When trigonal LiEuYF6 (P312, trigonal) is calculated with r²SCAN (remark: the magnetic order is undecided), the maximum magnetic moment on an individual atom is 6.77 μB, the net magnetization is 0.59 T and the lowest energy among non-FM spin configurations, referenced to FM is 0.0 meV per magnetic atom.
When orthorhombic NaMn2O4 (Imma, orthorhombic) is calculated with r²SCAN, the ΔEf is -2.02 eV atom⁻¹.
We ran r²SCAN on orthorhombic TlThF5 (Cmcm, orthorhombic) and found that its computed band-gap energy is 5.14 eV.
We ran GGA-PBE on orthorhombic bismuth vanadate (BiVO4) (Cmcm, orthorhombic) and found that its computed band-gap energy is 2.15 eV.
We ran r²SCAN on orthorhombic Re2NiOs (Ama2, orthorhombic) and found that its shear modulus of elasticity is 183 GPa and its modulus of elasticity in tension is 471 GPa.
We ran HSE06 on Cs3RbBr4 (Im-3m) and found that its computed band-gap energy is 5.51 eV.
When orthorhombic CaLaScO4 (Cmc21, orthorhombic) is calculated with GGA-PBE, the V/N is 14.4 Å3/atom.
In experiments on Fe2As (P4/nmm), the volume is 13.10 Å³/atom (diffraction). We ran r²SCAN on monoclinic diiron arsenide (Fe2As) (P21/c, monoclinic) and found that its V/N is 13.9 Å3/atom.
When MnCrGeO6 (Pna21) is calculated with r²SCAN+U, the magnetic moment per atom is 0.56 μB per atom.
When cubic NaSmTe2 (Fd-3m, cubic) is calculated with GGA-PBE, the mass density is 5.39 g/cm3 and the E_compound − E_competing phases is -77 meV per atom.
We ran r²SCAN+rVV10 on cubic BaIn2O4 (Fd-3m, cubic) and found that its shear modulus of elasticity is 23 GPa and its modulus of elasticity in tension is 64 GPa.
When LaNiO2 (P4/mmm) is calculated with r²SCAN+U, the V/N is 13.2 Å3/atom.
When BaPd2InF (P4/nmm) is calculated with r²SCAN+rVV10, the V/N is 21.4 Å3/atom.
When Cs3NiCl5 (C2/m) (transition: Néel) is calculated with PBE force theorem, mean field, the Néel temperature in the mean-field approximation (force theorem) is 88 K.
When orthorhombic Cs2AgIBr2 (Pnma, orthorhombic) is calculated with HSEsol, the V/N is 40.5 Å3/atom.
When CdSe (F-43m) is measured, the density is 5.66 g/cm³ (zinc blende). When CdSe (P63mc) is measured, the cohesive energy is 484 kJ/mol, or 2.51 eV per atom (heats of formation). We ran r²SCAN on zinc-blende CdSe (F-43m) and found that its mass density is 5.51 g/cm3, its E_compound − E_competing phases is -415 meV per atom and its E_coh is 2.56 eV atom⁻¹.
When orthorhombic CrBeB (Pnma, orthorhombic) is calculated with r²SCAN, the magnetic moment per atom is 0.00 μB per atom.
When tetragonal Th2SbTe4 (P42/nmc, tetragonal) is calculated with r²SCAN+rVV10, the ΔEf is -1.05 eV atom⁻¹.
In experiments on CaB2O4 (orthorhombic, Pbcn), the formation enthalpy is -2031 kJ/mol. When orthorhombic calcium metaborate (CaB2O4) (Ama2, orthorhombic) is calculated with r²SCAN, the ΔEf is -2.87 eV atom⁻¹.
When hexagonal Ti2BS (P63/mmc, hexagonal) (non-spin-polarized) is calculated with GGA-PBE, the V/N is 13.3 Å3/atom.
When RbTeF5 (Ima2) is calculated with HSE06, the computed Eg (direct) is 6.84 eV.
When trigonal LiCrTe2 (P-3m1, trigonal) is calculated with r²SCAN, the computed Eg (direct) is 0.90 eV.
We ran r²SCAN on tetragonal UCr2Si2C (P4/mmm, tetragonal) and found that its ΔEf is -0.36 eV atom⁻¹.
Experimentally, CoO(OH) (R-3m) has a density of 4.6 g/cm³. We ran r²SCAN on orthorhombic cobalt oxyhydroxide (CoO(OH)) (Pmn21, orthorhombic) and found that its mass density is 5.60 g/cm3, its E_compound − E_competing phases is 14 meV per atom and its E_coh is 4.42 eV atom⁻¹.